KNbTe$_{2}$ (P6$_{3}$/mmc) was studied in BEEF-vdW, where its ΔH$_{f}$ equals -0.62 eV atom⁻¹.
Within r2SCAN+D3(BJ), Se$_{5}$TeZr$_{3}$ (P3m1) is found to have a length of lattice vector a of 3.814 angstrom, a cell parameter along the c axis of 18.85 angstrom, a crystal density of 5.566 g/cm³ and a mean nearest-neighbour distance of 2.712 angstrom.
In experiments on AgGaS2 (I-42d), the highest zone-centre phonon is 368.3 cm⁻¹ (E(TO) mode). tetragonal AgGaS$_{2}$ was studied in hybrid DFT (HSE06) (remark: without LO-TO splitting), where its top zone-centre optical mode equals 361 1/cm.
Cu$_{6}$TaTi$_{2}$ (P6/mmm) was studied in mBEEF, where its ΔH$_{f}$ equals -0.09 eV atom⁻¹.
Ba3As2Bi (P-62m) was studied in optB88-vdW, where its mean atomic volume equals 39.3 Å³ per atom.
Within DFT (r2SCAN), BiI$_{6}$Li$_{2}$Na (R3) (+3% (0001) biaxial strain) is found to have a lowest zone-center optical phonon frequency (negative if imaginary) of 33.39 1/cm, a relative permittivity ε$_{r}$ (electronic contribution, averaged over directions) of 4.447, an orientationally averaged refractive index in the long-wavelength limit of 2.109 and a birefringence n$_{∥}$ − n$_{⊥}$ relative to the optic axis of -0.021.
Within HSE06+BSE, SrCaO2 (P4/mmm) (at 6 GPa) is found to have a n(589 nm) with excitonic effects of 2.042.
Within DFT-PBEsol, BrSbZn$_{2}$ (P$\bar{4}$m2) is found to have a crystal density of 5.003 g/cm³, a mean nearest-neighbour distance of 2.588 angstrom, a length of lattice vector a of 4.479 angstrom, a cell parameter along the c axis of 5.501 angstrom and a Sb-site bond length averaged over the 4 nearest neighbours of 2.543 angstrom.